Calculated properties

Within DFT (PBEsol), tetragonal Ba2ScTaO6 (P4/mmm, #123) (-1% uniaxial strain along [001]) is found to have a volume of 14 A^3/atom.

monoclinic magnesium orthogermanate (C2/m, #12) was studied in RPA@r2SCAN, where its formation energy per atom equals -2.5 eV per atom.

UCo2Si2 (Fmmm) (+1% biaxial strain in the (001) plane) was studied in DFT (PBEsol), where its magnetic moment per atom equals 0.2 μB per atom.

monoclinic BaYLiTe3 (P21/m, #11) was studied in DFT (PBEsol), where its volume equals 32 A^3/atom.

Within r2SCAN meta-GGA, Cd2As3I (C2/c) (+1% biaxial strain in the (010) plane) is found to have a maximum distance from Cd to its first-shell neighbors of 3.018 Å and an out-of-plane strain ε⊥ for the (010) orientation of -0.824 %.

trigonal Ba3P2O2Se6 (P-3m1, #164) (on the lattice of Ba3P2O2S6) was studied in r2SCAN meta-GGA, where its theoretical Eg equals 1.1 eV.

Within DFT (PBEsol), rhombohedral CoAg4Al3 (R3m, #160) (spins alternating (0001) planes) is found to have a volume of 15 A^3/atom.

Within HSE06 hybrid DFT, rhombohedral Ca4P2ClI (R-3m, #166) is found to have a volume of 28 A^3/atom.

Within r2SCAN meta-GGA, hexagonal Zr3Ti3GaBi2 (P-62m, #189) (+1.6% biaxial strain in the (0001) plane) is found to have a cell length a of 7.464 Å, a length of lattice vector c of 3.944 Å, a density ρ of 7.897 g cm⁻³, a mean nearest-neighbour distance of 2.778 Å, a d_min(Bi–first shell) of 2.967 Å and a maximum distance from Bi to its first-shell neighbors of 3.040 Å.

Within PET-MAD-S 1.6+D3(BJ) (machine-learned potential), Ag2MgSiSeTe3 (Cm) is found to have a shear modulus (VRH average) of 14.24 GPa, an aggregate Young's modulus Y (VRH) of 38.80 GPa, a ν_VRH of 0.362, a vL (polycrystal) of 3.553 km s⁻¹, an isotropic aggregate VS of 1.651 km s⁻¹ and a ΘD (elastic) of 180.2 K.

Within r2SCAN meta-GGA, LiVO3 (R-3) is found to have a formation energy per atom of -2.6 eV per atom.

monoclinic Pd4Cu3Sn2 (C2/m, #12) (+2% biaxial strain in the (100) plane, other dimensions held) was studied in SevenNet-l3i5 (machine-learned potential), where its E_strain equals 10.07 meV per atom and its mean in-plane stress σ∥ (positive = tensile) equals 4.964 GPa.

Within r2SCAN0, Bi2O2Se (I4/mmm) (+1.5% uniaxial strain along [100], other dimensions held) is found to have a theoretical Eg of 1.9 eV.

triclinic C9Fe3O9Te2 (P-1, #2) (at 0.5 GPa) was studied in HSE06 hybrid DFT, where its effective mass of electrons equals 4.59 m0.

Within HSE06 hybrid DFT, tetragonal MgPb4SSe4 (I4/m, #87) (+1% biaxial strain in the (001) plane) (remark: doubtful: the k-points may have missed a band edge, or a crossing of bands) is found to have a theoretical smallest direct gap of 1.540 eV.

Ta5VSi4 (P4/m) was studied in PBEsol+DMFT, where its maximum dynamically screened moment of a d shell in the paramagnetic state equals 0.541 μ_B, its largest equal-time local magnetic moment of any d shell equals 1.927 μ_B and its quasiparticle mass enhancement factor m*/mb equals 1.192.

Within DFT (PBEsol), tetragonal trilithium niobate (I4/mmm, #139) is found to have a volume of 9 A^3/atom. Measurements on Li3NbO4 (C2/m) find a volume of 9.48 Å³/atom (300 K, diffraction).

Within r2SCAN meta-GGA, rhombohedral MgVO3 (R-3, #148) (no spin) (remark: doubtful) is found to have an energy difference E − EFM (reference initialized as FM) of 320.8 meV per V atom.

Within PET-MAD-S 1.6 (machine-learned potential), trigonal Ga6P2AsSb3 (P3m1, #156) is found to have a bulk modulus K of 59 GPa.

trigonal PdNi3Au3In3 (P3m1, #156) was studied in HSE06 hybrid DFT (remark: doubtful: it includes the strain energy of another functional's geometry), where its formation energy per atom equals -0.2 eV per atom.

monoclinic Cd4Mn6TeS3Se6 (Pm, #6) (on the lattice of Cd4Zn6TeS3Se6) was studied in HSE06 hybrid DFT, where its magnetic moment per atom equals 1.5 μB per atom.

Within MACE-MPA-0 (machine-learned potential), monoclinic Sr2ZrBiO6 (P21/c, #14) (+1.5% uniaxial strain along [010], other dimensions held) is found to have an E_strain of 2.117 meV per atom and a uniaxial tensile stress (negative in compression) of 2.942 GPa.

rhombohedral CdH12TeO9 (R3, #146) was studied in DD-RSH-CAM, where its theoretical smallest direct gap equals 7.695 eV.

Within rev-vdW-DF2, orthorhombic PtNO2F6 (Cmmm, #65) (at 8 GPa) is found to have a theoretical Eg of 0.0 eV.